When tetragonal Ga7Pt2Sc [I4/mmm] (+1.2% biaxial strain parallel to (110)) is calculated with PBEsol, the cell volume per atom is 17.3 Å3/atom.
When rhombohedral CaGaGePd [R3m] is calculated with PET-MAD-S 1.6 (machine-learned potential) (remark: without LO-TO splitting), the maximum zone-center phonon frequency (no LO-TO splitting) is 230 cm^-1.
When trigonal Al2As6BIn3 [P3m1] is calculated with optPBE-vdW, the enthalpy of formation is -0.13 eV per atom.
We ran PBEsol on WNi3 [P4/mmm] and found that its near-Fermi-level density of states (DOS, window half-width ≈ 0.2 eV) is 1.366 states/eV per atom and its mean Fermi speed is 2.460 10⁵ m/s.
We ran r²SCAN+SOC on MoB [I41/amd] (at 4 GPa) and found that its cell volume per atom is 10.2 Å3/atom. Experimentally, MoB (I41/amd) at ambient pressure has a volume of 10.23 Å³/atom (diffraction).
When monoclinic C10H10Fe [P2_1/c] (under 3 GPa) is calculated with GW (G0W0@HSE06), the calculated minimum direct band gap is 5.269 eV.
When monoclinic Fe9Mn3NiPt2 [Cm] is calculated with r²SCAN, the magnetization M is 2.53 μB per atom.
When monoclinic Ge3N8Si3 [C2] is calculated with HSE06, the calculated minimum direct band gap is 4.813 eV.